{"compound": "NaSc6N2", "space_group": "P3", "method": "DFT (r2SCAN)", "formation energy [eV atom⁻¹]": -0.90}
{"compound": "MgCuAl₂GeAs₃S₂", "space_group": "C222", "method": "DFT (r2SCAN)", "formation energy [eV atom⁻¹]": -0.59}
{"compound": "LiCuHf₂N₂Se₂", "space_group": "P2/m", "method": "hybrid DFT (HSE06)", "formation energy [eV atom⁻¹]": -1.34}
{"compound": "Mg₆Zn₇InTe₇Se₇", "space_group": "P1", "method": "HSEsol", "formation energy [eV atom⁻¹]": -0.89}
{"compound": "Hf₂CBi₂", "space_group": "R3̄m", "method": "vdW-DF-cx", "formation energy [eV atom⁻¹]": -0.62}
{"compound": "Zr₃CoAl₅", "space_group": "P3̄m1", "method": "DFT (r2SCAN)", "formation energy [eV atom⁻¹]": -0.58}
{"compound": "Nd7ThRu8O24", "space_group": "Pmm2", "method": "DFT (r2SCAN)", "formation energy [eV atom⁻¹]": -2.37}
{"compound": "Cs2BaSrH6", "space_group": "P21/c", "method": "DFT (r2SCAN)", "formation energy [eV atom⁻¹]": -0.44}
{"compound": "half-Heusler HfPdSn", "space_group": "F4̄3m", "method": "r2SCAN+rVV10", "formation energy [eV atom⁻¹]": -0.79}
{"compound": "Ca2ZnGeO5", "space_group": "Pnma", "method": "DFT-PBEsol", "formation energy [eV atom⁻¹]": -2.22}
{"compound": "Ca4CdO5", "space_group": "C2/m", "method": "DFT (r2SCAN)", "formation energy [eV atom⁻¹]": -2.35}
{"compound": "NaLi6Pb8Cl24", "space_group": "C2", "method": "HSEsol", "formation energy [eV atom⁻¹]": -1.41}
{"compound": "SmRh₂Si₂", "space_group": "I4/mmm", "method": "DFT (r2SCAN)", "formation energy [eV atom⁻¹]": -1.19}
{"compound": "sodium orthoniobate", "space_group": "P4₁22", "method": "DFT (r2SCAN)", "formation energy [eV atom⁻¹]": -2.43}
{"compound": "HfCo₂", "space_group": "P6₃/mmc", "method": "DFT (r2SCAN)", "formation energy [eV atom⁻¹]": -0.26, "experiment": "HfCo2 (Fd-3m): formation enthalpy = -118 kJ/mol, or -0.408 eV per atom (by direct synthesis calorimetry)"}
{"compound": "VNiB", "space_group": "Pnma", "method": "DFT (r2SCAN)", "formation energy [eV atom⁻¹]": -0.58}